compound; space group; system; method; remark; result; lab value
AlGa4InN6; Cm; -1% uniaxial strain along [100]; DFT-LDA; -; "strain energy 0.998 meV/atom; axial stress under uniaxial loading (tensile positive) -2.648 GPa"; -
GaIn2SbAs2; Cm; -; GGA-PBE; doubtful: it includes the strain energy of another functional's geometry; formation energy per atom -0.20 eV/atom; -
Be2YNbSi2; P-3m1; +2% biaxial strain in the (0001) plane; GGA-PBEsol; -; "lattice constant a 3.797 angstrom; c-axis lattice parameter 7.215 angstrom; density 4.718 g/cc; average nearest-neighbor distance 2.399 angstrom; minimum first-shell distance around Y 2.923 angstrom; maximum distance from Y to its first-shell neighbors 2.997 angstrom"; -
TiSi4C5; R3m; at 4 GPa; GFN1-xTB (tight binding); -; harmonic average of the effective mass of holes over crystal directions 1.188 m0; -
SnS; -; atomically thin sheet; WC; doubtful; conduction-band effective mass 0.15 m0; -
CrNbO4; Cmcm; -; r²SCAN; not the ground state; "density 4.605 g/cc; average nearest-neighbor distance 1.865 angstrom; lattice constant a 5.712 angstrom; unit cell dimension b 8.730 angstrom; c-axis lattice parameter 6.042 angstrom; average distance from the Nb site to its 4 nearest neighbors 1.861 angstrom"; -
ordered Si0.5Ge0.5; P-3m1; -; SCAN; -; volume per atom 21.3 Å3/atom; -
ordered Ga0.5Al0.5N; Pmn21; -; B3LYP+D3(BJ)-ATM; -; calculated energy band gap 4.29 eV; -
SnZrBa2O6; C2/m; on the lattice of Pb2ZrSnO6; GGA-PBE; -; harmonic average of the effective mass of holes over crystal directions 1.120 m0; -
In2S3; R-3m; +0.75% biaxial strain in the (0001) plane; DFT-LDA; without LO-TO splitting; top zone-centre optical mode 289 1/cm; unstrained In2S3 (beta, I41/amd): highest zone-centre phonon = 368 cm⁻¹ (300 K, Raman)
Ni4CoSi10; R-3m; -0.75% uniaxial strain along [0001]; GGA-PBEsol; -; "DOS within ~0.4 eV of EF 0.229 states/eV per atom; strain energy 0.595 meV/atom; axial stress under uniaxial loading (tensile positive) -1.990 GPa"; -
Nb3ZrO8; Cmmm; -; MACE-MPA-0 (machine-learned potential); without LO-TO splitting; top zone-centre optical mode 559 1/cm; -
ordered Cd0.25Mg0.75O; P3m1; -; GGA-PBEsol; -; conduction-band effective mass 0.31 m0; -
ordered ZnS0.25Se0.25Te0.5; R3m; -; GGA-PBEsol; -; "density 5.360 g/cc; average nearest-neighbor distance 2.458 angstrom; lattice constant a 4.099 angstrom; c-axis lattice parameter 40.10 angstrom; average distance from the Zn site to its 4 nearest neighbors 2.512 angstrom"; -
HfZrRe2Si2; Amm2; -; PET-OMAD-S (machine-learned potential); without LO-TO splitting; top zone-centre optical mode 464 1/cm; -
ordered Sn0.5Ge0.5Se1.25S0.75; -; atomically thin sheet, -2.4% biaxial strain in its plane; GGA-PBEsol; doubtful; ionization potential 5.73 eV; -